[GGA-PBEsol] CoIrGe2 (P21), -0.8% axial strain in the [001] direction: density of states within about 0.2 eV of the Fermi level = 0.376 states/eV per atom
[r²SCAN] Al2GeS (I-42d), at 2 GPa: calculated smallest direct gap = 1.806 eV
[GGA-PBEsol] Tl3AsS3 (R3m), biaxially strained by -1.6% in the (0001) plane: strain normal to the (0001) plane = 1.892 %
[r²SCAN] HfZrTi2Nb4Ge4 (Amm2): lattice constant a = 5.389 Å, lattice constant b = 5.400 Å, lattice constant c = 14.62 Å, density = 8.024 g/cm³, mean distance to the nearest neighbour = 2.700 Å, shortest distance from Zr to its first shell of neighbours = 2.689 Å
[PBEsol+DMFT] BaVO3 (Cmmm): calculated band gap = 0.0 eV
[r²SCAN] Sr3PbH2 (Cmcm), same cell size and shape as Ca3PbH2: elastic Debye temperature = 242.6 K
[PET-OMat-S (machine-learned potential)] Sc6C2N (C2/m) (remark: without LO-TO splitting): highest zone-center phonon frequency = 540 cm⁻¹
[PET-MAD-S 1.6 (machine-learned potential)] trirutile lithium hexafluorotitanate, biaxially strained by +0.8% in the (100) plane: volume = 11 Å³ per atom [lab value: unstrained Li2TiF6 (P42/mnm): volume = 10.64 Å³/atom (diffraction)]
[GGA-PBEsol] carbon diselenide (P42/mnm), optimized under 2 GPa with P41212 as input (remark: doubtful: it includes the strain energy of another functional's geometry): enthalpy relative to the P42/mnm structure = -2.20 meV/atom
[HSE06] Ag2Al2S2TeSe (P1), P1 ordered phase, 67% dissimilar pairs: calculated band gap = 2.5 eV
[HSE06] Rb2CoF4 (I4/mmm), (101)-layered antiferromagnetic order: net magnetic moment = 0.0 μB per atom
[Stillinger-Weber (force field)] Zn7Se6Te (R3m): volume = 24 Å³ per atom
[MACE-MPA-0 (machine-learned potential)] Ba2SnAs2 (Immm) (remark: without LO-TO splitting): highest zone-center phonon frequency = 130 cm⁻¹
[SevenNet-l3i5 (machine-learned potential)] In4CO4 (Cmc21): volume = 19 Å³ per atom
[r²SCAN] BaSr2MgTe4 (P2/m), P2/m ordered phase, 46% dissimilar pairs: volume = 37 Å³ per atom
[vdW-DF3-opt1] Sr2PdAg (Fm-3m) (remark: doubtful: it includes the strain energy of another functional's geometry): energy relative to the P21/m structure = 42.81 meV/atom
[r²SCAN-L] InGaSe2 (Fd-3m) (remark: doubtful: it includes the strain energy of another functional's geometry): energy relative to the P4/mmm order = -21.96 meV/atom
[GGA-PBEsol] Ti5W3C2N2 (C2): volume = 12 Å³ per atom
[r²SCAN] InGa3Sb2As2 (R3m), external pressure of 8 GPa: elastic constant C44 = 30.43 GPa, Poisson's ratio (Hill average) = 0.326, longitudinal speed of sound in a polycrystal = 4.820 km/s, transverse speed of sound in a polycrystal = 2.448 km/s, elastic Debye temperature = 281.4 K
[GGA-PBEsol] MgZnO2 (I-42d), biaxially strained by +0.75% in the (001) plane: volume = 12 Å³ per atom
[HSEsol] MnAgIn2Te4 (I-42m), -1.5% biaxial strain in the (001) plane: net magnetic moment = 0.5 μB per atom
[HSE06] InGaNSb (P3m1), external pressure of 12 GPa: calculated band gap = 0.0 eV
[rev-vdW-DF2] TiVSn2S8 (P2/m): formation energy = -0.8 eV per atom
[SevenNet-l3i5 (machine-learned potential)] UAgSi (P63/mmc): bulk modulus = 123 GPa
[MACE-MPA-0 (machine-learned potential)] CoPtPd2Si4 (Pm): bulk modulus = 167 GPa
[SevenNet-0 (machine-learned potential)] BaPdO3 (P63/mmc): volume = 15 Å³ per atom
[GGA-PBEsol] Fe14AlSn (Cmmm), biaxially strained by +2% in the (010) plane: longest distance from Al to its first shell of neighbours = 2.967 Å, strain normal to the (010) plane = -1.373 %
[GGA-PBEsol] CsMnOsO6 (P-31m): volume = 16 Å³ per atom
[OFR2] CrMoP2 (P-6m2), P-6m2 ordered phase, 19% dissimilar pairs (remark: doubtful: it includes the strain energy of another functional's geometry): energy relative to the P-6m2 order with 12% unlike pairs = -0.783 meV/atom
[DD-PBE0] SiC2N4 (Pn-3m), biaxially strained by +2.4% in the (111) plane: calculated band gap = 7.3 eV
[vdW-DF] Cd2Hg3Se2TeS2 (Pm): calculated band gap = 0.0 eV
[GGA-PBEsol] Pt2Cu3Au3 (P2/m): volume = 15 Å³ per atom